First-principles data

- cubic BaZrO3: GW (G₀W₀@PBE) calculated direct band gap 4.818 eV; vs experiment: smallest direct gap = 4.89 eV (cubic perovskite, UV-visible transmittance)
- Na2As2SnS6 [P-3]: HSE06@PBE calculated direct band gap 2.297 eV
- HfSnS2Se2 [Pm, monoclinic]: HSEsol (remark: doubtful: the gap is so narrow that the bands may be crossed or inverted) calculated direct band gap 1.046 eV
- ScInO3 [R3c], +0.5% biaxial strain in the (10-10) plane: HSEsol calculated direct band gap 4.302 eV
- LiPb2ReO6 [Fm-3m, cubic]: HSE06@PBE calculated direct band gap 3.075 eV
- Bi2S3 [R-3m, rhombohedral]: GW (G₀W₀@PBE) calculated direct band gap 0.861 eV; vs experiment: Bi2S3 (Pnma): smallest direct gap = 1.7 eV (electrodeposited film)
- LuSi2TaO8 [I-4], +2.4% biaxial strain in the (001) plane, other dimensions held: GGA-PBE calculated direct band gap 3.269 eV
- Si2GeSn [P-4m2, tetragonal], [001] axis strained uniaxially by -1%: GW (G₀W₀@PBE) calculated direct band gap 0.633 eV